Calculations on YCu4Ga2 (I4/mmm) with PET-OMat-S (machine-learned potential) (remark: without LO-TO splitting) yield a maximum zone-center phonon frequency (no LO-TO splitting) of 280 cm^-1.

Calculations on Al2NbRh (P4/mmm, tetragonal) with PET-OMAD-S (machine-learned potential) (remark: without LO-TO splitting) yield a maximum zone-center phonon frequency (no LO-TO splitting) of 370 cm^-1.

Calculations on CaHfIr2Al (I-4m2) with DFT-PBEsol (remark: without LO-TO splitting) yield a maximum zone-center phonon frequency (no LO-TO splitting) of 314 cm^-1.

With DFT-PBEsol, we obtain for KLiO (Cmce) (+1.5% shear strain between [100] and [010]) (remark: without LO-TO splitting) a maximum zone-center phonon frequency (no LO-TO splitting) of 672 cm^-1.

Calculations on P4SbY5 (Immm, orthorhombic) (+4.5% [010]/[001] shear strain) with DFT-PBEsol (remark: without LO-TO splitting) yield a maximum zone-center phonon frequency (no LO-TO splitting) of 301 cm^-1.

With DFT-HSE06, we obtain for Sc2NiAl8 (P4/mmm) (remark: without LO-TO splitting) a maximum zone-center phonon frequency (no LO-TO splitting) of 391 cm^-1.

Calculations on Al2MoW (P4mm, tetragonal) with PET-MAD-S 1.6 (machine-learned potential) (remark: without LO-TO splitting) yield a maximum zone-center phonon frequency (no LO-TO splitting) of 346 cm^-1.

Calculations on LaIr2 (Fd-3m) (on the lattice of NdIr2) with DFT-r2SCAN (remark: without LO-TO splitting) yield a maximum zone-center phonon frequency (no LO-TO splitting) of 210 cm^-1.

With r2SCAN+D4, we obtain for AuCsKP (P2_1/m, monoclinic) (at 2 GPa) (remark: without LO-TO splitting) a maximum zone-center phonon frequency (no LO-TO splitting) of 328 cm^-1.

With DFT-r2SCAN, we obtain for Be3CdS2Se2 (R3m, rhombohedral) (remark: without LO-TO splitting) a maximum zone-center phonon frequency (no LO-TO splitting) of 618 cm^-1.

Calculations on CaAuCd3 (I4mm) with DFT-PBEsol (remark: without LO-TO splitting) yield a maximum zone-center phonon frequency (no LO-TO splitting) of 161 cm^-1.

With HSE06+D3, we obtain for Ga2TeS (P63mc) (at 2 GPa) (remark: without LO-TO splitting) a maximum zone-center phonon frequency (no LO-TO splitting) of 327 cm^-1.

Calculations on La2Rh (R-3m, rhombohedral) with DFT-PBEsol (remark: without LO-TO splitting) yield a maximum zone-center phonon frequency (no LO-TO splitting) of 134 cm^-1.

With PET-OMat-S (machine-learned potential), we obtain for Cu2CdSiS4 (Pc) (remark: without LO-TO splitting) a maximum zone-center phonon frequency (no LO-TO splitting) of 492 cm^-1.

With DFT-PBEsol, we obtain for Mg5SSe4 (Immm, orthorhombic) (remark: without LO-TO splitting) a maximum zone-center phonon frequency (no LO-TO splitting) of 312 cm^-1.

With DFT (LDA), we obtain for AlCu2InSe4 (I-4, tetragonal) (remark: without LO-TO splitting) a maximum zone-center phonon frequency (no LO-TO splitting) of 345 cm^-1.

Calculations on RuTa3W2 (P3m1, trigonal) with DFT-PBEsol (remark: without LO-TO splitting) yield a maximum zone-center phonon frequency (no LO-TO splitting) of 202 cm^-1.

With DFT-HSE06, we obtain for B4Ga3P7 (I-4m2, tetragonal) (remark: without LO-TO splitting) a maximum zone-center phonon frequency (no LO-TO splitting) of 739 cm^-1.

Calculations on Al4AsInSb4 (R3m, rhombohedral) with SOGGA (remark: without LO-TO splitting) yield a maximum zone-center phonon frequency (no LO-TO splitting) of 351 cm^-1.

Calculations on GaNbO4 (C2/m, monoclinic) (-0.75% (001) biaxial strain) with DFT-PBEsol (remark: without LO-TO splitting) yield a maximum zone-center phonon frequency (no LO-TO splitting) of 905 cm^-1.

With CHGNet 0.3.0 (machine-learned potential), we obtain for brookite O2Ti (+6.75% [100]/[001] shear strain) (remark: without LO-TO splitting) a maximum zone-center phonon frequency (no LO-TO splitting) of 816 cm^-1. As measured, unstrained O2Ti (rutile, P42/mnm) has a highest zone-centre phonon of 826 cm⁻¹ (single crystal, B2g mode).

With DFT-PBEsol, we obtain for In2Na4PSb (Amm2, orthorhombic) (remark: without LO-TO splitting) a maximum zone-center phonon frequency (no LO-TO splitting) of 211 cm^-1.

Calculations on BIn2P3 (I-4m2, tetragonal) with DFT-r2SCAN (remark: without LO-TO splitting) yield a maximum zone-center phonon frequency (no LO-TO splitting) of 614 cm^-1.

With DFT-PBEsol, we obtain for AsCuGeTe (R3m, rhombohedral) (remark: without LO-TO splitting) a maximum zone-center phonon frequency (no LO-TO splitting) of 244 cm^-1.

Calculations on Al4AuCa2Pt5 (Cmmm, orthorhombic) with DFT-HSE06 (remark: without LO-TO splitting) yield a maximum zone-center phonon frequency (no LO-TO splitting) of 427 cm^-1.

With DFT-r2SCAN, we obtain for tetragonal scheelite BiO4V (-3% (110) biaxial strain) (remark: without LO-TO splitting) a maximum zone-center phonon frequency (no LO-TO splitting) of 839 cm^-1. As measured, unstrained BiO4V (monoclinic scheelite (clinobisvanite), C2/c) has a highest zone-centre phonon of 826 cm⁻¹ (powder, Raman spectroscopy).

With HISS, we obtain for SiTiZr (I4/mmm, tetragonal) (remark: without LO-TO splitting) a maximum zone-center phonon frequency (no LO-TO splitting) of 352 cm^-1.

With DFT-r2SCAN, we obtain for Br6Li2SbTl (R-3, rhombohedral) (remark: without LO-TO splitting) a maximum zone-center phonon frequency (no LO-TO splitting) of 251 cm^-1.

Calculations on Ge8Pb3Sn (Pmm2, orthorhombic) (at 1.5 GPa) with DFT-r2SCAN (remark: without LO-TO splitting) yield a maximum zone-center phonon frequency (no LO-TO splitting) of 261 cm^-1.

With DFT-PBEsol, we obtain for Bi6Ga5In (P3m1, trigonal) (-1% (0001) biaxial strain) (remark: without LO-TO splitting) a maximum zone-center phonon frequency (no LO-TO splitting) of 177 cm^-1.

With DFT-PBEsol, we obtain for NbTiZn6 (P4/mmm, tetragonal) (remark: without LO-TO splitting) a maximum zone-center phonon frequency (no LO-TO splitting) of 267 cm^-1.

Calculations on HfO4Ti (I4_1md, tetragonal) with r2SCAN+D3(BJ)-ATM (remark: without LO-TO splitting) yield a maximum zone-center phonon frequency (no LO-TO splitting) of 819 cm^-1.